Calculated properties

crystal; space group; case; method; mean atomic volume [Å3/atom]; measured
HfV2H4; I41/a, #88; -1.5% equibiaxial strain in (001); r2SCAN; 8.0; -
1T-SnSe2; P-3m1, #164; -; vdW-DF-C09; 25.4; volume = 25.64 Å³/atom (diffraction)